Computed values

| Compound | Space group | System | Functional | Result | observed |
|---|---|---|---|---|---|
| HfCl4 | P2/c | -3% uniaxial strain along [001] | PBE+D3(BJ) | a-axis lattice constant 6.225 Å; lattice parameter b 7.523 Å; c-axis length 5.991 Å; crystallographic density Dx 3.940 g/cc; average nearest-neighbour interatomic distance 2.370 Å; minimum distance from Hf to its nearest neighbors 2.308 Å | HfCl4 (P2/c): a = 6.327, b = 7.377, c = 6.2 Å (diffraction, on the paper's own axes); unstrained HfCl4 (P2/c): density 3.9 g/cm³ |
| VNbSiN | R3m | at 3 GPa | r²SCAN | a-axis lattice constant 2.966 Å; c-axis length 19.46 Å; crystallographic density Dx 6.250 g/cc; average nearest-neighbour interatomic distance 2.187 Å; minimum distance from V to its nearest neighbors 1.966 Å; longest V–neighbour distance in the first coordination sphere 1.966 Å | - |
| Sr2Hf2O5Te | I422 | - | r²SCAN | a-axis lattice constant 5.846 Å; c-axis length 9.760 Å; crystallographic density Dx 7.366 g/cc; average nearest-neighbour interatomic distance 2.337 Å; minimum distance from Te to its nearest neighbors 2.736 Å; longest Te–neighbour distance in the first coordination sphere 3.211 Å | - |
| Ag1 Cu1 Sn1 | I4/mmm | -2.4% uniaxial strain along [110] | PBE | a-axis lattice constant 4.197 Å; c-axis length 12.87 Å; crystallographic density Dx 8.505 g/cc; average nearest-neighbour interatomic distance 2.746 Å; minimum distance from Sn to its nearest neighbors 2.805 Å; longest Sn–neighbour distance in the first coordination sphere 3.020 Å | - |